Simulation summary

crystal  symmetry  case  functional  result  observed
Fe1 Si1 Y1  P4/nmm, #129  (001) face  r²SCAN  E_vac − EF 2.83 eV  -
Ga1 N3 Zr4  P63/mmc, #194  -  r²SCAN+rVV10  bulk modulus 198 GPa  -
In18 Mo2 O36 Re1  P-3, #147  -  r²SCAN  atomic volume 12.3 Å³/atom  -
HfZr2Mn8Al  P3m1  -  r²SCAN  atomic volume 15.6 Å³/atom  -
Eu1 Tl3  P63/mmc, #194  -  r²SCAN+rVV10  bulk modulus 41 GPa  -
As2 S1 Te2  P21/c, #14  neutral S-site vacancy  r²SCAN+rVV10  net moment change per monovacancy (ΔM_vac) 0.00 μ_B  -
ordered MgTe0.75S0.25  Pmm2, #25  -  r²SCAN+rVV10  D_calc 3.51 g/cm³; E_hull (compound itself excluded from the hull) 44 meV/atom; energy of cohesion 3.38 eV/atom  -
In1 O6 Sr2 Ta1  P21/c, #14  (11-3) face  r²SCAN  E_surf 1.40 J m⁻²  -
Pd8Ge  I4/mmm  (110) surface  RPBE  E_surf 1.08 J m⁻²  -
pyrochlore terbium titanate  -  -  r²SCAN  bulk modulus 207 GPa  bulk modulus = 199 GPa (high-pressure X-ray diffraction)
hexagonal barium metatitanate  -  -  HSE  atomic volume 13.1 Å³/atom  volume = 13.21 Å³/atom (296 K, diffraction)
In4 La9  I4/m, #87  (310) face  r²SCAN  E_surf 0.86 J m⁻²  -
Cu7 N16 P8 Pd1  I-4, #82  -  B3LYP  net magnetization 0.00 Bohr magnetons per atom  -
In2 Mg2 Se5  P-3m1, #164  -  r²SCAN+rVV10  net magnetization 0.00 Bohr magnetons per atom  -
Fe1 Mn2 Sn3  Cmmm, #65  -  r²SCAN+rVV10  surface energy γ of the lowest-energy face in its most stable termination 0.67 J m⁻²; electron work function for the energetically most favorable surface orientation and termination 4.70 eV  -
Mg3 N4 W1  Pmn21, #31  -  r²SCAN+rVV10, with faces that a learned potential relaxed and DFT didn't  E_form of a 5 nm particle from MLFF-relaxed slabs not re-relaxed in DFT -0.935 eV/atom  -